r2SCAN meta-GGA gives monoclinic ordered Ge0.75Si0.25O2 (P2/m) a unit cell dimension a of 4.354 Å, a lattice parameter b of 2.827 Å, a unit-cell parameter c of 8.726 Å, a ρ of 5.783 g/cm^3, an average nearest-neighbor distance of 1.835 Å and a lattice angle β of the conventional cell of 90.36 °. DFT (PBE) predicts that B2 TiRu (Pm-3m) has an electronic density of states near the Fermi level (within about 0.2 eV) of 0.256 states/eV per atom and an avg. Fermi velocity v_F of 7.063 10⁵ m/s. DFT-LDA gives monoclinic ordered GaAs0.8Sb0.2 (Cm) a calculated energy of the lowest unoccupied state relative to the highest occupied state of 0.000 eV. DFT (PBE) predicts that the (11-20) surface of B2NP (R3m) (7.2 Å film) (remark: doubtful: it includes the strain energy of another functional's geometry) has a surface formation energy of 0.54 J m-2. DFT (PBE) gives the (010) facet of orthorhombic ordered Ta0.5Nb0.5As0.5P0.5 (Imm2) (10.3 Å thick film) a surface formation energy of 2.46 J m-2. DFT-LDA gives the neutral point defect Vac_{Ga} (next to 1 Ga and 3 S) in a sheet of ordered GaSe0.5S0.5 (36-atom simulation cell) (remark: doubtful) an electron work function of 5.67 eV. DFT (PBE) predicts that triclinic HfGeSi2N4O2 (P1) (remark: doubtful: it includes the strain energy of another functional's geometry) has an enthalpy of formation of -1.42 eV atom⁻¹. r2SCAN meta-GGA gives the (110) facet of zinc-blende aluminum antimonide (8.8 Å thick film) a surface formation energy of 0.65 J m-2. r2SCAN meta-GGA predicts that orthorhombic ordered Cs0.25Na0.25K0.5Cl (Amm2) (remark: doubtful: the cell and its end members may not have kept one structure) has a ΔH_mix relative to CsKCl2 (Cmcm) and NaKCl2 (Cmcm) of 44.82 meV atom⁻¹. DFT (PBE) predicts that the (11-20) facet of trigonal ordered W0.5Mo0.5N (P3m1) (4.2 Å thick film) (remark: doubtful: it includes the strain energy of another functional's geometry) has a surface formation energy of 2.50 J m-2. r2SCAN+rVV10 gives HfTaS2Te2 (P2/m) (remark: doubtful: it includes the strain energy of another functional's geometry) an enthalpy of formation of -1.10 eV atom⁻¹. r2SCAN+rVV10 predicts that hexagonal boron nitride (BN) (P-6m2) has a calculated minimum direct band gap of 5.056 eV. As measured, BN (hexagonal (h-BN), P63/mmc) has a smallest direct gap of 6.45 eV (film, doped, 300 K, photocurrent excitation spectroscopy). DFT (PBEsol) predicts that tetragonal Nb4N5 (I4/m) has an electronic density of states near the Fermi level (within about 0.4 eV) of 0.234 states/eV per atom. PBE+D3(BJ) gives orthorhombic tantalum nickel selenide an electronic density of states near the Fermi level (within about 0.4 eV) of 0.265 states/eV per atom. HSE06@PBE gives the (100) surface of monoclinic InGaO3 (C2/m) (19.0 Å film) an EA of 4.55 eV. r2SCAN meta-GGA predicts that the (11-20) facet of hexagonal NaSnN (P63mc) (8.3 Å thick film) (remark: doubtful: it includes the strain energy of another functional's geometry) has a surface formation energy of 0.91 J m-2. DFT (PBE) gives a neutral Mn vacancy in Mn2GaAl2Ge (P4mm) (24-atom cell) an electronic density of states near the Fermi level (within about 0.4 eV) of 0.467 states/eV per atom, a near-E_F spin polarization of -11.93 %, a net μ_spin per cell of 14.15 μ_B and a largest local spin magnetic moment μ_spin of 2.217 μ_B. PBE+D3(BJ) gives a neutral S vacancy in 1T-NbS2 (P-3m1) (under +1% of biaxial strain in the (0001) plane, 27-atom cell, Nb-rich) an E_form of 0.48 eV. SevenNet-0 (machine-learned potential) gives the (001) facet of rutile iridium oxide (6.3 Å thick film) a surface formation energy of 1.51 J m-2. EAM (force field) predicts that the (110) facet of L10 AuCu (P4/mmm) (4.0 Å thick film) has a surface formation energy of 1.50 J m-2. DFT (PBE) gives hexagonal CoCu (P-6m2) a net spin moment of 0.83 Bohr magnetons per atom. r2SCAN meta-GGA gives a neutral Hf vacancy (site 1 of 2) in Hf2ZrTiSi4 (Pm) (32-atom cell) an electronic density of states near the Fermi level (within about 0.4 eV) of 0.373 states/eV per atom. DFT (PBE) gives a sheet of WSSe (P3m1) (4 layers) (remark: doubtful: the gap is so narrow that the bands may be crossed or inverted) a calculated minimum direct band gap of 0.567 eV. Measurements on WSSe (alloy, P63/mmc) find an optical gap of 1.77 eV (1 layer, micro-photoluminescence peak). DFT (PBEsol) predicts that the (001) surface of Pd4Se (P-421c) (8.5 Å film) has an average nearest-neighbor distance of 2.445 Å, a slab thickness d between the centres of the outermost atoms of 6.964 Å and a shortest interatomic distance of 2.419 Å.